Calculated properties

DD-r2SCANH predicts that GaAl2PAs2 (space group #156) (pressure: 1 GPa) has a calculated smallest direct gap of 2.488 eV.

WC gives ordered In0.5Ga0.5BN2 (space group #38) (uniaxially strained by +3.6% along [010], zero transverse strain) a calculated smallest direct gap of 1.626 eV.

MN15-L predicts that SnSi2 (space group #141) ((001) in-plane biaxial strain of -2.25%, no out-of-plane cell relaxation) has a calculated smallest direct gap of 0.429 eV.

r2SCAN+D3(BJ) gives CuAgGa2Br8 (space group #5) a calculated smallest direct gap of 2.146 eV.

r²SCAN predicts that ordered In0.5Al0.5P (space group #115) (-3% (100) biaxial strain) has a calculated smallest direct gap of 1.283 eV. As measured, In0.5Al0.5P (alloy, F-43m) has a smallest direct gap of 2.61 eV (film, 6e+17 carriers per cm³, p-type cladding layer in laser structure, photoreflectance).

PBEsol predicts that HfTi2SnC4 (space group P3m1) has a calculated smallest direct gap of 0.689 eV.

r²SCAN predicts that RbRhTe2 (space group #164) has a calculated smallest direct gap of 1.147 eV.

HSE06 gives LaLu3S8 (space group P1) a calculated smallest direct gap of 3.054 eV and a hole mass (harmonic mean over directions) of 0.967 m_e.

HSE06 gives LiZrPtIn (space group #216) (+2% (001) biaxial strain) a calculated smallest direct gap of 1.958 eV.

r2SCANh predicts that InAl4Sb5 (space group Imm2) has a calculated smallest direct gap of 1.842 eV.

HSE06 predicts that ordered In0.75Al0.25Sb (space group #160) has a calculated smallest direct gap of 0.649 eV.

mTASK predicts that germanium disulfide (space group #137) ([100], [001] shear strain component = +1.2%) has a calculated smallest direct gap of 2.791 eV.

M06-SX gives NaGaAs (space group #12) ([001], [010] shear strain component = +3.38%) a calculated smallest direct gap of 1.168 eV, an energy relative to the unstrained cell of 0.868 meV/atom and a shear stress of 0.351 GPa.

r2SCANh gives GeGaAsSe (space group #156) (at the lattice parameters of GeGaAsS) a calculated smallest direct gap of 1.563 eV.

evGW0@r2SCAN gives B3As2Sb (space group P3m1) (-2.25% biaxial strain in the (10-10) plane) a calculated smallest direct gap of 2.272 eV.

r²SCAN predicts that LiBSe2 (space group #122) has a calculated smallest direct gap of 2.425 eV.

r²SCAN gives rock-salt BaO (space group Fm-3m) (+1.2% biaxial strain in the (001) plane) a calculated smallest direct gap of 2.298 eV. As measured, unstrained BaO (NaCl type, Fm-3m) has a smallest direct gap of 3.98 eV (single crystal, 2 K, direct gap at X point).

HSEsol gives YGaV2O8 (space group #82) (at the lattice parameters of YScV2O8) a calculated smallest direct gap of 3.176 eV.

HISS+SOC predicts that Sr2BaPbTe4 (space group #10) has a calculated smallest direct gap of 2.298 eV.

HSE06 predicts that Cs3AuF6 (space group P-1) (at 4 GPa) has a calculated smallest direct gap of 3.459 eV.

vdW-DF predicts that KTlGeCl6 (space group #216) has a calculated smallest direct gap of 1.353 eV.

LDA (VWN) gives Cd3PbS3Te (space group #156) a calculated smallest direct gap of 0.306 eV.

LDA gives boron nitride (space group #42) ([100], [010] shear strain component = +4.5%) a calculated smallest direct gap of 4.409 eV. In experiments on BN (hexagonal (layered), P63/mmc), the smallest direct gap is 6.42 eV (film, 300 K, photocurrent excitation spectroscopy).

B1WC predicts that ZnPbSSe (space group P-6m2) has a calculated smallest direct gap of 1.047 eV.